Formula; Symmetry; Case; Method; Remark; Result; observed
TiF2Cl2; Cmmm, #65; ε_biax = -1% in the (010) plane; r2SCAN; doubtful; effective mass of electrons 1.43 m₀; -
PbSi5C5Sn; P3m1; -; rev-vdW-DF2; -; "theoretical density 5.349 g/cm^3; average nearest-neighbor distance ⟨d_NN⟩ 2.007 Å; unit-cell parameter a 3.120 Å; length of lattice vector c 19.38 Å; mean distance between the Pb site and its first-shell neighbors 2.812 Å"; -
H2CoSeO5; C2/c; -3% biaxial strain in the (001) plane, other dimensions held; PBE; -; "largest local spin magnetic moment μ_spin 2.588 μB; strain-induced change in total energy 10.90 meV/atom; average in-plane normal stress (+ tensile, − compressive) -5.085 GPa"; -
NbBiBr8; C2/m, #12; ε_biax = -0.75% in the (001) plane; PBE+D3(BJ); -; cell volume per atom 31.8 A^3/atom; -
hexagonal La2O3; P-3m1; -; vdW-DF-C09; -; cell volume per atom 16.0 A^3/atom; La2O3 (Ia-3): volume 18.62 Å³/atom (diffraction)
InSc3YN5; Cm, #8; under uniaxial strain of +3.6% in the [010] direction; LDA; -; effective mass of electrons 0.42 m₀; -
In3GaSe3S; -; sheet; LDA; -; effective mass of electrons 0.18 m₀; -
W7Nb; P-4m2; +0.8% uniaxial strain along [100]; LDA; doubtful; electronic density of states near the Fermi level (within about 0.2 eV) 0.452 states/eV per atom; -
Cu5Ni4Co; P-6m2, #187; ε_biax = +3% in the (0001) plane; AM05; -; magnetization M 0.19 μ_B/atom; -
MoHfS4; -; 2D sheet, constrained to the TiMoS4 lattice; PBEsol; -; electronic density of states near the Fermi level (within about 0.2 eV) 0.519 states/eV per atom; -
delta-MoN; P63mc; +1.6% biaxial strain in the (0001) plane; r2SCAN; -; "electronic density of states near the Fermi level (within about 0.4 eV) 0.355 states/eV per atom; strain-induced change in total energy 9.263 meV/atom; average in-plane normal stress (+ tensile, − compressive) 8.994 GPa"; -
Nb2Li16N8O; R-3, #148; ε_biax = -0.8% in the (0001) plane; PBE; -; strain perpendicular to the (0001) plane 0.686 %; -